Sr3VMnO8 in R3m by PBEsol → largest spin moment on one atom 1.581 μB
antifluorite potassium telluride, antimony-on-tellurium substitution, substituted fraction x = 1/8 by r2SCAN → largest spin moment on one atom 0.297 μB
Ba2MnO3(001) in C2/c, 19.0 Å thick film by HSE03 (remark: not the ground state) → largest spin moment on one atom 3.922 μB
TiGeO4 in Cmmm, nitrogen-on-oxygen substitution (next to 2 Ge and 1 Ti), 12.5% N-doped by r2SCAN (remark: doubtful) → largest spin moment on one atom 0.624 μB
chromium silicon telluride in R-3 by rev-vdW-DF2 → largest spin moment on one atom 3.023 μB [experimental value: ordered moment = 2.8 μB (rhombohedral van der Waals layered, single crystal, for Cr, 2 K, isothermal magnetization)]
Hf4Sn12PS31 in R3m by r2SCAN+D3(BJ) → largest spin moment on one atom 0.396 μB
GeCrTe3 in R-3, sheet, 1 layer by LDA+U → largest spin moment on one atom 3.356 μB
manganese telluride(11-20) in P63/mmc, 8.3 Å thick film by HSEsol (remark: not the ground state) → largest spin moment on one atom 4.410 μB
tetragonal scheelite bismuth vanadate in I41/a, chlorine-on-oxygen substitution, 6.25% Cl-doped by PBEsol (remark: doubtful: differences from other cells or methods may come from unequal k-meshes, smearings or other settings) → largest spin moment on one atom 0.598 μB
Mn2NiO3 in P-3m1 by r2SCAN+rVV10 → largest spin moment on one atom 4.120 μB
Ni3Cl5Br in Cm, ultrathin sheet, 2-layer-thick film by vdW-DF2 → largest spin moment on one atom 1.444 μB
FeTeO4F in C2/c by PBE (remark: not the ground state) → largest spin moment on one atom 4.179 μB
VCr2AlO6 in R3 by PBE (remark: not the ground state) → largest spin moment on one atom 2.437 μB
zinc silicate-II, gallium-on-silicon substitution, substituted fraction x = 1/4 by LDA → largest spin moment on one atom 0.138 μB
LiCoF4(010) in P21/c, 7.2 Å thick film by PBE (remark: not the ground state) → largest spin moment on one atom 3.000 μB
InGa3Al2N6 in P3m1, neutral N vacancy (site 4 of 6), 36-atom cell by PW91 → largest spin moment on one atom 0.054 μB